Computed values

- VO₂, (100)-oriented slab, ≈9 Å thick, O → Se substitution at the outermost O sites: AM05 theoretical energy gap 0.00 eV
- rhombohedral VCl₃ [R3̄, #148], nanosheet, N = 2 layers: r²SCAN+rVV10 theoretical energy gap 0.56 eV [observed: VCl3 (R-3): band gap = 2.08 eV (film, 1 layer, 4.3 K, scanning tunnelling spectroscopy)]